Calculated properties

Cu2CdHfSe2Te2 [Fmm2, orthorhombic], biaxially strained by +1% in the (001) plane, cell otherwise fixed
functional: PBEsol
remark: doubtful
average electronic part of the relative permittivity: 10.73
directionally averaged long-wavelength refractive index: 3.276

Na3SH [Pm-3m, cubic]
functional: PBEsol
average electronic part of the relative permittivity: 3.887
directionally averaged long-wavelength refractive index: 1.971
linear birefringence (e-ray index minus o-ray index): 0.000

ScAsSe3 [P21/m]
functional: N12
remark: doubtful
average electronic part of the relative permittivity: 15.32
directionally averaged long-wavelength refractive index: 3.914

Rb2ThAu2Te4 [C2/m], on the lattice of K2ThAu2Te4
functional: r²SCAN
remark: doubtful
average electronic part of the relative permittivity: 7.051
directionally averaged long-wavelength refractive index: 2.655

CuGaC4N4 [P-43m, cubic]
functional: LDA
average electronic part of the relative permittivity: 2.956
directionally averaged long-wavelength refractive index: 1.719
linear birefringence (e-ray index minus o-ray index): 0.000

BaSrSeSO8 [P3m1]
functional: r²SCAN+D3(BJ)-ATM
average electronic part of the relative permittivity: 2.449
directionally averaged long-wavelength refractive index: 1.565
linear birefringence (e-ray index minus o-ray index): -0.021

TaNbSb2O10 [Amm2, orthorhombic]
functional: N12
average electronic part of the relative permittivity: 3.613
directionally averaged long-wavelength refractive index: 1.901

Mg2Cd2Hg2Te3S3 [C2, monoclinic]
functional: r²SCAN
remark: doubtful
average electronic part of the relative permittivity: 6.913
directionally averaged long-wavelength refractive index: 2.629

RbTl2TaO4 [Cm, monoclinic]
functional: PBEsol
average electronic part of the relative permittivity: 4.125
directionally averaged long-wavelength refractive index: 2.031

Na2H2I3Br [Fmm2, orthorhombic]
functional: BLYP
average electronic part of the relative permittivity: 3.768
directionally averaged long-wavelength refractive index: 1.941

Ag2ZnSiSe3S [Pmn21]
functional: PBEsol
remark: doubtful
average electronic part of the relative permittivity: 7.944
directionally averaged long-wavelength refractive index: 2.819

β-Ga2Se3 [Cc]
functional: PBEsol
remark: doubtful
average electronic part of the relative permittivity: 8.522
directionally averaged long-wavelength refractive index: 2.919
measured: Ga2Se3 (F-43m): refractive index 2.7 (Wemple-DiDomenico fit to the index from reflectance below the gap); Ga2Se3 (phase not stated): electronic permittivity 8.9

trigonal silver fulminate (AgNCO), at 8 GPa
functional: r²SCAN
average electronic part of the relative permittivity: 4.198
directionally averaged long-wavelength refractive index: 2.049
linear birefringence (e-ray index minus o-ray index): 0.500

Sr3BAsO3 [P63/mmc, hexagonal]
functional: SOGGA
average electronic part of the relative permittivity: 5.155
directionally averaged long-wavelength refractive index: 2.271
linear birefringence (e-ray index minus o-ray index): -0.105

BaGaBi [P3m1, trigonal]
functional: PBEsol
remark: doubtful
average electronic part of the relative permittivity: 31.92
directionally averaged long-wavelength refractive index: 5.650

FrRb2Ag3As2 [R-3m, rhombohedral]
functional: PBEsol
remark: doubtful
average electronic part of the relative permittivity: 8.047
directionally averaged long-wavelength refractive index: 2.837

MgHfSiO5 [Cc, monoclinic], at 8 GPa
functional: SOGGA
average electronic part of the relative permittivity: 3.441
directionally averaged long-wavelength refractive index: 1.855

Na2SrCdCl6 [Fm-3m, cubic]
functional: AK13
average electronic part of the relative permittivity: 2.185
directionally averaged long-wavelength refractive index: 1.478
linear birefringence (e-ray index minus o-ray index): 0.000

Cu2CdCl4 [P-42m, tetragonal], in the Cu2ZnCl4 lattice
functional: PBEsol
remark: doubtful
average electronic part of the relative permittivity: 4.549
directionally averaged long-wavelength refractive index: 2.133

AcAgOTe [P4/nmm, tetragonal]
functional: PBEsol
remark: doubtful
average electronic part of the relative permittivity: 8.185
directionally averaged long-wavelength refractive index: 2.861

BeZn4SeTe4 [R3m]
functional: PBEsol
remark: doubtful
average electronic part of the relative permittivity: 8.488
lattice thermal conductivity at 300 K, averaged over x, y and z: 11.10 W/mK
in-plane (⊥ c) lattice thermal conductivity at 300 K: 12.29 W/mK
c-axis component of the lattice thermal conductivity tensor at 300 K: 8.720 W/mK
mean κ_lat of the monoisotopic crystal at T = 300 K: 11.56 W/mK
directionally averaged long-wavelength refractive index: 2.913

Sr4YSc7O16 [Pm, monoclinic], at 4 GPa
functional: r²SCAN+D3(BJ)-ATM
average electronic part of the relative permittivity: 4.162
directionally averaged long-wavelength refractive index: 2.040

GeZr2O6 [Cm, monoclinic]
functional: r²SCAN
average electronic part of the relative permittivity: 4.303
directionally averaged long-wavelength refractive index: 2.074

KSc2NbO6 [C2/m], on the lattice of KY2NbO6
functional: r²SCAN+D3(BJ)
average electronic part of the relative permittivity: 4.117
directionally averaged long-wavelength refractive index: 2.029